Computed values

## Sc2CoAg (space group P4/mmm, No. 123)
MS-PBEl results
calculated band gap E_g: 0.00 eV

## YAlO2S (space group P4mm, No. 99)
LDA results
shear modulus (VRH average): 72.84 GPa
E_VRH: 184.5 GPa
C11: 262.0 GPa
C12: 118.1 GPa
C13: 66.94 GPa

## Pd2AuZn3 (space group P4/mmm)
r2SCAN results
average volume per atom: 14.5 Å³ per atom

## RbCu3OSe (space group P3m1)
r2SCAN results
frequency of the lowest Γ-point optical mode (negative values denote imaginary frequencies): 61.36 cm⁻¹

## Sr6AsN (space group C2/m)
PBEsol results
θ_D^el: 180.5 K

## Ga3Al3P4Bi2 (space group Pmm2, No. 25)
TASK results
harmonic average of the effective mass of holes over crystal directions: 0.228 mₑ

## Ta2Sn (space group P63/mmc, No. 194)
HSE06 results
calculated band gap E_g: 0.00 eV

## cassiterite (tin dioxide), pressure: 10 GPa
LDA results
effective mass of electrons: 0.23 mₑ
experimental value: SnO2 (P42/mnm) at ambient pressure: electron mass = 0.3 m_e (density-of-states)

## Ru4Al3Sn (space group Im-3m, No. 229)
r2SCAN results
density of states within about 0.4 eV of the Fermi energy: 0.663 states/eV per atom
shear modulus (VRH average): 115.2 GPa
E_VRH: 294.3 GPa
highest Γ-point phonon frequency of the simulation cell: 326.1 cm⁻¹
excess enthalpy over a mechanical mixture of Pm-3m RuAl and Pm-3m RuSn: 5.053 meV/atom
Poisson's ratio (Hill): 0.277

## beta-cristobalite-type germanium dioxide (space group I-42d, No. 122), uniaxial strain ε = +2.4% along [001]
HSE06 results
average strain perpendicular to the loading direction: -1.064 %

## AgIn3P2Se2 (space group P-4m2, No. 115)
PET-OMAD-S (machine-learned potential) results
remark: without LO-TO splitting
top zone-centre optical mode: 318 cm⁻¹

## TaRh2Zn (space group I4/mmm, No. 139)
r2SCAN results
lattice parameter a: 4.096 angstrom
cell parameter along the c axis: 6.919 angstrom
calculated density: 12.94 g/cc
average distance from each atom to its closest neighbor: 2.681 angstrom

## La2Pt2SbAs (space group C2/m)
r2SCAN results
calculated density: 9.951 g/cc
average distance from each atom to its closest neighbor: 2.771 angstrom
lattice parameter a: 18.32 angstrom
lattice constant b: 4.458 angstrom
cell parameter along the c axis: 7.801 angstrom
conventional unit-cell parameter β: 115.1 degrees

## CaPdAu6 (space group I4/mmm, No. 139)
PET-MAD-S 1.6 (machine-learned potential) results
C44: 36.84 GPa
Poisson's ratio (Hill): 0.395
aggregate compressional wave velocity V_P: 3.078 km/s
polycrystalline shear wave velocity: 1.284 km/s
θ_D^el: 164.4 K

## CsCaH2F (space group P4/mmm, No. 123)
HSE06 results
calculated smallest valence-to-conduction band gap at the same k-point: 4.208 eV
harmonic average of the effective mass of holes over crystal directions: 0.740 mₑ

## LuScHfC2 (space group Imm2, No. 44)
PBEsol results
average volume per atom: 15.6 Å³ per atom

## HfGa2 (space group P6/mmm, No. 191)
LDA results
average volume per atom: 16.6 Å³ per atom
experimental value: HfGa2 (I41/amd): volume = 17.36 Å³/atom (diffraction)

## La2FeZnO6 (space group R-3, No. 148)
mBEEF results
highest spin magnetic moment among all atomic sites: 1.751 Bohr magnetons

## YGa4AlAs6 (space group P3m1)
r2SCAN+D3(BJ) results
effective mass of electrons: 0.12 mₑ

## MgNb2B6 (space group P6/mmm, No. 191)
HSEsol results
calculated band gap E_g: 0.00 eV

## InAlPSb (space group R3m, No. 160)
PBEsol results
remark: without LO-TO splitting
top zone-centre optical mode: 419 cm⁻¹

## BaMgPd2Zn2 (space group P-3m1, No. 164), (11-20)-plane biaxial strain: +1%
LDA results
density of states within about 0.2 eV of the Fermi energy: 0.407 states/eV per atom
strain energy E_s: 1.015 meV/atom
average in-plane stress (tensile positive): 0.778 GPa

## Cu2ZnSnSeS3 (space group Cm, No. 8)
HSE06 results
highest Γ-point phonon frequency of the simulation cell: 331.6 cm⁻¹
excess enthalpy over a mechanical mixture of P-42m Cu2ZnSnS4 and P-42m Cu2ZnSnSe4: 5.057 meV/atom

## MnCoPtAl (space group F-43m, No. 216)
PBEsol results
frequency of the lowest Γ-point optical mode (negative values denote imaginary frequencies): 184.1 cm⁻¹

## BeCd2Zn2Te5 (space group Imm2, No. 44)
r2SCAN results
ΔE_f: -0.51 eV atom⁻¹

## PtGe2 (space group Fm-3m)
PBEsol results
remark: doubtful
density of states within about 0.4 eV of the Fermi energy: 0.397 states/eV per atom

## Zr2TiMo3N6 (space group P312, No. 149)
PBEsol results
ΔE_f: -1.09 eV atom⁻¹

## Sc5N4 (space group R-3m, No. 166)
RPA@r2SCAN results
ΔE_f: -1.84 eV atom⁻¹

## Cd3Sn2SeTe4 (space group I4mm, No. 107)
PET-OMAD-S (machine-learned potential) results
ΔE_f: -0.30 eV atom⁻¹

## CaIn2Si2 (space group P-3m1, No. 164)
HSE06 results
density of states within about 0.2 eV of the Fermi energy: 0.075 states/eV per atom

## MnPtO4 (space group I41md, No. 109)
HSE06 results
remark: not the ground state; doubtful: it includes the strain energy of another functional's geometry
ΔE_f: -1.06 eV atom⁻¹

## BeCuAgGeS4 (space group I-4, No. 82), lattice fixed to that of BeCuAgGeSe4
r2SCAN+SOC results
calculated smallest valence-to-conduction band gap at the same k-point: 0.365 eV